X2-Y2SiO5 (C2/c), +2% (001) biaxial strain, out-of-plane dimension fixed by DFT (PBEsol) → CBM effective mass 0.52 m_e
BiSF (P3m1) by r2SCANh → calculated Eg 2.23 eV
In2GaAlP4 (P3m1) by DFT (PBEsol) → bulk modulus 74 GPa
NaInAs (P-1) by DFT (PBEsol) → density ρ 4.760 g/cm^3, mean nearest-neighbor separation 2.809 Å, cell parameter a 4.124 Å, b 5.808 Å, unit cell dimension c 7.106 Å, mean first-shell distance ⟨R⟩ for the As site 2.987 Å
NaGaO2 (R-3m) by HSE06 hybrid DFT → calculated lowest direct band-gap energy E_dir 2.856 eV
Y2PtZn (P4/mmm) by AM05 → formation enthalpy -0.75 eV/atom
SrRhIrGe2 (I-4m2) by DFT-LDA → V/N 18.1 Å³ per atom
Fe9Mo3Co2 (Amm2), at 15 GPa by EAM (force field) → V/N 11.5 Å³ per atom
Cu3P2O8 (P-1) by SCAN+rVV10 (remark: not the ground state) → largest single-site spin moment (m_max) 0.743 Bohr magnetons; vs experiment: ordered moment = 0.68 μB (for Cu)
β-SnSe (Cmcm) by HSEsol (remark: doubtful: the k-points may have missed a band edge, or a crossing of bands) → calculated lowest direct band-gap energy E_dir 0.982 eV; vs experiment: SnSe (orthorhombic (GeS-type, Pnma)): smallest direct gap = 1.07 eV (single crystal, 20 K, photoreflectance)
LiZn2ScO4 (Ama2) by rigid-ion Morse (force field) (remark: doubtful: it relaxed to a cell whose proportions differ from the given one's by over 8%) → shear sound speed (polycrystalline) 2.534 km/s, Debye characteristic temperature from elastic data 370.6 K
K4Au2PBi (Amm2) by DFT-LDA → calculated Eg 0.86 eV
Zr5Ga6 (Cmmm) by PET-MAD-S 1.6 (machine-learned potential) → bulk modulus 115 GPa
Ag2NiGeSe4 (I-4), AFM, alternating (001) planes by HSE06 hybrid DFT → V/N 24.7 Å³ per atom
Mg2Y3Sn (P-3m1) by r2SCAN meta-GGA → cell parameter a 5.320 Å, unit cell dimension c 6.540 Å, density ρ 4.496 g/cm^3, mean nearest-neighbor separation 3.186 Å, shortest center-to-vertex distance in the Y coordination polyhedron 3.165 Å, maximum distance from Y to its first-shell neighbors 3.796 Å
Ba2SiGeTe6 (P-1), P-1 order with 100% unlike pairs by SevenNet-l3i5 (machine-learned potential) → shear sound speed (polycrystalline) 1.080 km/s, Debye characteristic temperature from elastic data 106.1 K
Hf3Ni4Ge4 (Immm) by r2SCAN meta-GGA → DOS near EF (about ±0.4 eV) 0.373 states/eV per atom
Fe2PtGa3 (P4/mmm) by WC → total magnetic moment per atom 0.00 Bohr magnetons per atom
TiMn2B4 (Immm) by DFT-LDA → DOS near EF (about ±0.2 eV) 0.535 states/eV per atom, spin polarisation in the vicinity of the Fermi level 34.60 %, largest single-site spin moment (m_max) 1.837 Bohr magnetons
Cs2CuIrBr6 (Fm-3m) by r2SCAN meta-GGA → formation enthalpy -1.12 eV/atom
A15 V3Ga (Pm-3n) by WC (remark: doubtful) → largest single-site spin moment (m_max) 0.006 Bohr magnetons
TiNiCl6 (P-31m) by HSE06 hybrid DFT → calculated Eg 3.21 eV
Ta2W2Ir (I4/mmm) by PET-OMat-S (machine-learned potential) (remark: without LO-TO splitting) → highest optical phonon frequency at Γ 197 1/cm
MgCd3Hf4N8 (C2) by revTPSS → harmonic average of the effective mass of holes over crystal directions 1.445 m_e